Computed values

| formula | symmetry | observed | theory | result |
|---|---|---|---|---|
| YNbO4 | F-43m | YNbO4 (C2/c): volume 12.22 Å³/atom (diffraction) | r2SCAN | volume per atom 32 Å^3/atom |
| hexagonal MoCu2 | No. 191 | - | PBEsol | ab-plane ρ × λ 9.284 10⁻¹⁶ Ω m²; ρλ figure of merit for c-axis transport 6.098 10⁻¹⁶ Ω m²; Hill-averaged Poisson ratio 0.312; polycrystalline P-wave velocity 5.839 km/s; polycrystalline shear wave velocity 3.053 km/s; Debye temperature ΘD from the average sound velocity 437.0 K |